Simulation summary

Crystal	Symmetry	lab value	Functional	Result
ScPd7Ga2	I4/mmm	-	r²SCAN	incompressibility 151 GPa
apatite-type strontium chlorophosphate	-	volume = 14.44 Å³/atom (diffraction)	r²SCAN	V/N 15 A^3/atom
Li3Pu2ZrS6	C2/m	-	r²SCAN	on-site magnetic moment m_Pu 4.86 μB; on-site magnetic moment m_Zr 0.25 μB
SmPdTl	P-62m	-	r²SCAN	ħω_p (intraband, unscreened) 3.42 eV; lowest principal unscreened plasma frequency 2.76 eV; lowest plasmon energy 11.31 eV; fraction of incident sunlight absorbed by an opaque specimen 45 %; luminous transmittance of a 10 nm thick film 26 %; width of the energy range where the principal components of Re ε differ in sign 0.00 eV
SrCa3Au2	Pmc21	-	r²SCAN	Fermi-level density of states g(EF) in the presence of SOC 0.71 per eV per atom
Nb3RhIr2	P4/mmm	-	r²SCAN	V/N 16 A^3/atom
KP3O8	P-3	-	r²SCAN	average volume of potassium atoms by Bader partitioning 21.0 Å³; average volume of phosphorus atoms by Bader partitioning 2.6 Å³; average volume of oxygen atoms by Bader partitioning 14.5 Å³
Ba3Sr2	P21/m	-	r²SCAN	average Bader charge of Ba 0.17 e; average Bader charge of Sr -0.25 e